mBJ predicts that CdSrO2 in R-3m (remark: doubtful) has a hole effective mass mh* harmonically averaged over directions of 1.150 mₑ.
DFT-r2SCAN predicts that GaLuK2O4 in P2/m (lattice fixed to that of K2LuInO4) has a theoretical minimum direct energy gap of 2.569 eV.
evGW0@r2SCAN predicts that Zn3MgTe4 in P-43m ((110) in-plane biaxial strain of -3%) has a theoretical minimum direct energy gap of 2.590 eV. Experiment gives unstrained Zn3MgTe4 (alloy, F-43m) a band gap of 2.4 eV (UV-vis-NIR transmittance).
r2SCAN+D3(BJ)-ATM predicts that Cd2Cu4SiGeS8 in Pm has an electron effective mass of 0.20 mₑ.
DFT-r2SCAN gives PdNi2Ir3Sc6 in Cmmm a theoretical band-gap energy of 0.0 eV.
DFT-r2SCAN gives CdScCsBr6 in P312 (lattice fixed to that of CsScCdCl6) a low-frequency dielectric constant of 7.
DFT-r2SCAN predicts that Zn7S3Te4 in Imm2 (under +1.5% shear between [001] and [100]) has a lowest optical phonon frequency at Γ (imaginary shown as negative) of 38.08 cm-1.
DFT-r2SCAN gives Hf2Mg2GeO8 in C2 (remark: doubtful) a hole effective mass mh* harmonically averaged over directions of 2.114 mₑ.
DFT-PBEsol predicts that InSb2Te in P-1 ((010) in-plane biaxial strain of -1.5%) (remark: without LO-TO splitting) has a highest optical phonon frequency at Γ of 153 cm-1.
DFT-PBEsol predicts that AlAgCa2Te4 in I-42m (remark: doubtful) has a hole effective mass mh* harmonically averaged over directions of 2.287 mₑ.
DFT-PBEsol gives SrSWO6 in P3 a theoretical band-gap energy of 3.1 eV.
DFT-PBEsol predicts that NiZrSi in I4/mmm has a lowest optical phonon frequency at Γ (imaginary shown as negative) of 153.5 cm-1, a basal-plane resistivity due to electron-phonon scattering at room temperature of 31.14 μΩ-cm, a c-axis resistivity due to electron-phonon scattering at room temperature of 13.36 μΩ-cm, a λe-ph of 0.312 and an electron mean free path at room temperature of 6.635 nm.
DFT (LDA) predicts that 1T-HfTe2 in P-3m1 (at 1 GPa) has a mean atomic volume of 27 Å³/atom.
DFT-PBEsol predicts that HfSiO4 in P6_3mc (lattice fixed to that of TiSiO4) (remark: without LO-TO splitting) has a highest optical phonon frequency at Γ of 1320 cm-1. When unstrained HfSiO4 (I41/amd) is measured, the highest zone-centre phonon is 1018 cm⁻¹ (Raman spectroscopy).
TPSS gives VZrN2 in P-6 (remark: doubtful: it includes the strain energy of another functional's geometry) an enthalpy of formation of -1.2 eV/atom.
optPBE-vdW predicts that Si5C in P3m1 (-0.8% biaxial strain in the (0001) plane) has a mean atomic volume of 17 Å³/atom.
SG4 gives Al3AuP4 in P3m1 a mean density of states in a window of roughly ±0.2 eV centred on EF of 0.298 states/eV per atom.
DFT (LDA) gives Si7C in Pm (lattice fixed to that of Ge7C) a mean density of states in a window of roughly ±0.2 eV centred on EF of 0.062 states/eV per atom.
DFT-HSE06 gives Ge2STe in Cm (+0.5% biaxial strain in the (100) plane) a theoretical minimum direct energy gap of 1.087 eV, a strain energy of 0.283 meV/atom and a mean in-plane stress (negative in compression) of 0.415 GPa.
optB86b-vdW gives W2TiC3 in Cm (remark: doubtful: it includes the strain energy of another functional's geometry) an enthalpy of formation of -0.2 eV/atom.
DD-r2SCANH gives InAlGa2O6 in Cm a theoretical band-gap energy of 5.5 eV.
r2SCAN+D3(BJ)-ATM predicts that orthorhombic LaScO3 in Pnma (remark: without LO-TO splitting) has a highest optical phonon frequency at Γ of 676 cm-1.
DFT-r2SCAN gives CoRuAu2 in I-4m2 (on the lattice of RuRhAu2) a mean density of states in a window of roughly ±0.2 eV centred on EF of 0.665 states/eV per atom, an average Fermi velocity of 3.633 10⁵ m/s, a spin polarization near EF of -59.74 % and a largest local magnetic moment (spin contribution) of 2.199 μB.
GFN1-xTB (tight binding) gives Al2GaPAs2 in P3m1 (pressurized to 1 GPa) a mean atomic volume of 22 Å³/atom.